Computed values

Within r2SCAN+rVV10 shifted to the HSE06 gap, C15H20N2O2 in C2, No. 5 is found to have a static refractive index n(0) of 1.71, an ε_∞ of 2.91, a n at 589 nm of 1.74, a long-wavelength birefringence of 0.114, a birefringence at 589 nm of 0.137 and a ν_d of 26. Within r2SCAN shifted to the HSE06 gap, Na2RhTeO6 in R3 is found to have a static refractive index n(0) of 2.08, an ε_∞ of 4.34, a n at 589 nm of 2.59, a long-wavelength birefringence of 0.253, a birefringence at 589 nm of 0.716 and a direct absorption onset at α = 1 μm⁻¹ of 2.07 eV. Within r2SCAN+rVV10 shifted to the HSE06 gap, carbon tetrachloride-III is found to have a static refractive index n(0) of 1.71, an ε_∞ of 2.92, a n at 589 nm of 1.73, a long-wavelength birefringence of 0.009, a birefringence at 589 nm of 0.009 and a ν_d of 49. YBi3O4Cl4 in Pmm2, No. 25 was studied in r2SCAN shifted to the HSE06 gap + spin-orbit coupling, where its static refractive index n(0) equals 2.29, its ε_∞ equals 5.23, its n at 589 nm equals 2.38, its long-wavelength birefringence equals 0.154, its birefringence at 589 nm equals 0.174 and its ν_d equals 19. Within r2SCAN shifted to the HSE06 gap, Na2DyWO4(PO4) in Ibca, No. 73 is found to have a static refractive index n(0) of 1.70, an ε_∞ of 2.90, a n at 589 nm of 1.73, a long-wavelength birefringence of 0.040, a birefringence at 589 nm of 0.042 and a ν_d of 48. Within r2SCAN+rVV10 shifted to the HSE06 gap, RbY2InS4 in P-6m2, No. 187 is found to have a static refractive index n(0) of 2.43, an ε_∞ of 5.91, a n at 589 nm of 2.61, a long-wavelength birefringence of 0.010, a birefringence at 589 nm of 0.006 and a direct absorption onset at α = 1 μm⁻¹ of 3.04 eV. C10H8F2O2 in P-1, No. 2 was studied in r2SCAN+rVV10 shifted to the HSE06 gap, where its static refractive index n(0) equals 1.63, its ε_∞ equals 2.67, its n at 589 nm equals 1.65, its long-wavelength birefringence equals 0.094, its birefringence at 589 nm equals 0.100 and its ν_d equals 64. Rb3TaS4 in Pnma, No. 62 was studied in r2SCAN+rVV10 shifted to the HSE06 gap, where its static refractive index n(0) equals 1.99, its ε_∞ equals 3.96, its n at 589 nm equals 2.08, its long-wavelength birefringence equals 0.016, its birefringence at 589 nm equals 0.018 and its ν_d equals 15. Within r2SCAN shifted to the HSE06 gap + spin-orbit coupling, LiBiSnTe3 in P3m1 is found to have a static refractive index n(0) of 5.62, an ε_∞ of 31.6, a n at 589 nm of 4.60, a long-wavelength birefringence of 0.741, a birefringence at 589 nm of 0.656 and a direct absorption onset at α = 1 μm⁻¹ of 0.32 eV. Within r2SCAN shifted to the HSE06 gap, rubidium phosphate in Pnma, No. 62 is found to have a static refractive index n(0) of 1.57, an ε_∞ of 2.46, a n at 589 nm of 1.58, a long-wavelength birefringence of 0.004, a birefringence at 589 nm of 0.004 and a ν_d of 68. Rb2VBrCl6 in C2, No. 5 was studied in r2SCAN+rVV10 shifted to the HSE06 gap, where its static refractive index n(0) equals 1.91, its ε_∞ equals 3.64, its n at 589 nm equals 2.05, its long-wavelength birefringence equals 0.466, its birefringence at 589 nm equals 0.656 and its direct absorption onset at α = 1 μm⁻¹ equals 2.51 eV. BaAu2F12 in P-4m2, No. 115 was studied in r2SCAN+rVV10 shifted to the HSE06 gap, where its static refractive index n(0) equals 1.69, its ε_∞ equals 2.86, its n at 589 nm equals 1.73, its long-wavelength birefringence equals 0.001, its birefringence at 589 nm equals 0.002 and its ν_d equals 24. Within r2SCAN shifted to the HSE06 gap, moganite-type aluminum phosphate is found to have a static refractive index n(0) of 1.52, an ε_∞ of 2.30, a n at 589 nm of 1.53, a long-wavelength birefringence of 0.003, a birefringence at 589 nm of 0.003 and a ν_d of 91. As measured, AlPO4 (P3221) has an electronic permittivity of 2.35 (along c, optical value quoted from Weber's handbook). As measured, AlPO4 (berlinite, hexagonal, P3121) has a refractive index of 1.529 (at 589 nm). rhombohedral strontium uranate was studied in r2SCAN shifted to the HSE06 gap, where its static refractive index n(0) equals 2.26, its ε_∞ equals 5.09, its n at 589 nm equals 2.37, its long-wavelength birefringence equals 0.067, its birefringence at 589 nm equals 0.139 and its ν_d equals 14. lithium calcium phosphate in P31c, No. 159 was studied in r2SCAN shifted to the HSE06 gap, where its static refractive index n(0) equals 1.62, its ε_∞ equals 2.63, its n at 589 nm equals 1.64, its long-wavelength birefringence equals 0.001, its birefringence at 589 nm equals 0.001 and its ν_d equals 75. Within r2SCAN+rVV10 shifted to the HSE06 gap, Sr(SeH)I in P63mc, No. 186 is found to have a static refractive index n(0) of 1.91, an ε_∞ of 3.63, a n at 589 nm of 1.96, a long-wavelength birefringence of 0.009, a birefringence at 589 nm of 0.015 and a ν_d of 24. Within r2SCAN+rVV10 shifted to the HSE06 gap, PtGa2Cl8 in C2/m is found to have a static refractive index n(0) of 1.81, an ε_∞ of 3.26, a n at 589 nm of 1.84, a long-wavelength birefringence of 0.154, a birefringence at 589 nm of 0.170 and a ν_d of 33. RbLiTiSe3 in C2/c was studied in r2SCAN+rVV10 shifted to the HSE06 gap, where its static refractive index n(0) equals 2.57, its ε_∞ equals 6.62, its n at 589 nm equals 2.97, its long-wavelength birefringence equals 0.321, its birefringence at 589 nm equals 1.198 and its direct absorption onset at α = 1 μm⁻¹ equals 1.60 eV. Within r2SCAN shifted to the HSE06 gap, K2Zr(NH2)6 in R-3c is found to have a static refractive index n(0) of 1.76, an ε_∞ of 3.09, a n at 589 nm of 1.80, a long-wavelength birefringence of 0.030, a birefringence at 589 nm of 0.039 and a ν_d of 29. Within r2SCAN shifted to the HSE06 gap, Sr2BiSbO6 in P21/c, No. 14 is found to have a static refractive index n(0) of 2.10, an ε_∞ of 4.41, a n at 589 nm of 2.17, a long-wavelength birefringence of 0.016, a birefringence at 589 nm of 0.017 and a ν_d of 20. LaCrReO6 in P-31c, No. 163 was studied in r2SCAN+U shifted to the HSE06 gap, where its static refractive index n(0) equals 2.32, its ε_∞ equals 5.40, its n at 589 nm equals 2.36, its long-wavelength birefringence equals 0.128, its birefringence at 589 nm equals 0.526 and its direct absorption onset at α = 1 μm⁻¹ equals 1.60 eV. α-calcium pyrophosphate was studied in r2SCAN shifted to the HSE06 gap, where its static refractive index n(0) equals 1.61, its ε_∞ equals 2.61, its n at 589 nm equals 1.63, its long-wavelength birefringence equals 0.006, its birefringence at 589 nm equals 0.006 and its ν_d equals 77. In experiments on it, the refractive index is 1.605 (α, single crystal, at 589 nm, greatest principal value). Within r2SCAN+rVV10 shifted to the HSE06 gap, C8H5MnO3 in P21/c is found to have a static refractive index n(0) of 1.83, an ε_∞ of 3.34, a n at 589 nm of 1.87, a long-wavelength birefringence of 0.039, a birefringence at 589 nm of 0.048 and a ν_d of 28. Within r2SCAN+rVV10 shifted to the HSE06 gap, Cs3HoY2S6 in C2/m is found to have a static refractive index n(0) of 2.17, an ε_∞ of 4.70, a n at 589 nm of 2.26, a long-wavelength birefringence of 0.049, a birefringence at 589 nm of 0.062 and a ν_d of 16. Ba2CuPuO6 in I4/m was studied in r2SCAN shifted to the HSE06 gap, where its static refractive index n(0) equals 2.25, its ε_∞ equals 5.07, its n at 589 nm equals 2.36, its long-wavelength birefringence equals 0.108, its birefringence at 589 nm equals 0.170 and its ν_d equals 14. Within r2SCAN+rVV10 shifted to the HSE06 gap, Na2SrPuSe4 in P2/m, No. 10 is found to have a static refractive index n(0) of 2.54, an ε_∞ of 6.43, a n at 589 nm of 2.35, a long-wavelength birefringence of 0.320, a birefringence at 589 nm of 0.306 and a direct absorption onset at α = 1 μm⁻¹ of 1.34 eV. AgTeS in P1, No. 1 was studied in r2SCAN+rVV10 shifted to the HSE06 gap, where its static refractive index n(0) equals 3.87, its ε_∞ equals 15.0, its n at 589 nm equals 4.26, its long-wavelength birefringence equals 1.019, its birefringence at 589 nm equals 0.779 and its direct absorption onset at α = 1 μm⁻¹ equals 1.04 eV. TlMgAuSe2 in P2/c, No. 13 was studied in r2SCAN+rVV10 shifted to the HSE06 gap, where its static refractive index n(0) equals 2.70, its ε_∞ equals 7.29, its n at 589 nm equals 3.00, its long-wavelength birefringence equals 0.227, its birefringence at 589 nm equals 0.256 and its direct absorption onset at α = 1 μm⁻¹ equals 2.24 eV. Within r2SCAN shifted to the HSE06 gap, ZnO in R3m is found to have a static refractive index n(0) of 1.95, an ε_∞ of 3.80, a n at 589 nm of 2.06, a long-wavelength birefringence of 0.007, a birefringence at 589 nm of 0.002 and a direct absorption onset at α = 1 μm⁻¹ of 2.50 eV. Measurements on ZnO (hexagonal) find a refractive index of 2.01 (powder, pigment). Measurements on ZnO (wurtzite, P63mc) find an electronic permittivity of 3.7 (298 K). Measurements on ZnO (zincite, P63mc) find a size of the birefringence of 0.016 (at 589 nm, uniaxial positive). AcFeN2 in P3121, No. 152 was studied in r2SCAN shifted to the HSE06 gap, where its static refractive index n(0) equals 2.99, its ε_∞ equals 8.91, its n at 589 nm equals 3.48, its long-wavelength birefringence equals 0.122, its birefringence at 589 nm equals 0.252 and its direct absorption onset at α = 1 μm⁻¹ equals 2.58 eV. Within r2SCAN+rVV10 shifted to the HSE06 gap, YPSe3S in P-1, No. 2 is found to have a static refractive index n(0) of 2.46, an ε_∞ of 6.04, a n at 589 nm of 2.66, a long-wavelength birefringence of 0.220, a birefringence at 589 nm of 0.268 and a direct absorption onset at α = 1 μm⁻¹ of 2.27 eV. C4H8Cl2O2Sn in P21/c, No. 14 was studied in r2SCAN+rVV10 shifted to the HSE06 gap, where its static refractive index n(0) equals 1.67, its ε_∞ equals 2.80, its n at 589 nm equals 1.69, its long-wavelength birefringence equals 0.072, its birefringence at 589 nm equals 0.074 and its ν_d equals 46.